Calculated properties

According to HISS, Ti3Rh4Au(10-10) (R-3m) (film 6.3 angstroms in thickness) has a calculated VBM–CBM gap of 0.00 eV.
At the LAK level, Zr4Pt2NiPd (Pm) shows a calculated VBM–CBM gap of 0.00 eV.
At the HSE06 level, ordered Hf0.75Ti0.25P (P3m1) shows a calculated VBM–CBM gap of 0.00 eV.
At the HSE06 level, SrCaSb(1 0 0) (I4/mmm) (film 9.7 angstroms in thickness) shows a calculated VBM–CBM gap of 0.34 eV.
At the HSE06 level, Li6NCl3 (P-3m1) shows a calculated VBM–CBM gap of 3.27 eV.
At the HSE03 level, the (001) surface of CoCrP2 (P21/m) (5.8 Å film) shows a calculated VBM–CBM gap of 0.00 eV.
According to PBEsol+DMFT, HfMoSi4(1 1 0) (P4/mmm) (film 4.5 angstroms in thickness) has a calculated VBM–CBM gap of 0.00 eV.
At the HSE06 level, ordered Cd0.25Zn0.75Se0.5Te0.5(11-20) (R3m) (film 10.5 angstroms in thickness) shows a calculated VBM–CBM gap of 2.32 eV.
According to HSE06, ordered Cd0.2Hg0.8Se0.6Te0.4(1 0 0) (Imm2) (film 8.9 angstroms in thickness) has a calculated VBM–CBM gap of 1.28 eV.
Measurements on HfSe3 (P21/m) find a band gap of 1.02 eV. At the r2SCAN+D3(BJ) level, HfSe3 (P21/m) shows a calculated VBM–CBM gap of 0.52 eV.
At the PBEsol level, W2ReMoSn2 (Cmcm) shows a calculated VBM–CBM gap of 0.00 eV.
At the optPBE-vdW level, HfTiPt3 (Cmcm) shows a calculated VBM–CBM gap of 0.00 eV.
At the HSEsol level, the (10-10) surface of YbNiAl (P-62m) (5.7 Å film) shows a calculated VBM–CBM gap of 0.00 eV.
At the LDA level, Zr4Co (Ibam) shows a calculated VBM–CBM gap of 0.00 eV.
At the r2SCAN level, the (001) surface of SrSeO3 (P21/m) (12.5 Å film) shows a calculated VBM–CBM gap of 4.11 eV.
According to HSE06, ScNi8P2(0 0 1) (C2/m) (film 20.2 angstroms in thickness) has a calculated VBM–CBM gap of 0.00 eV.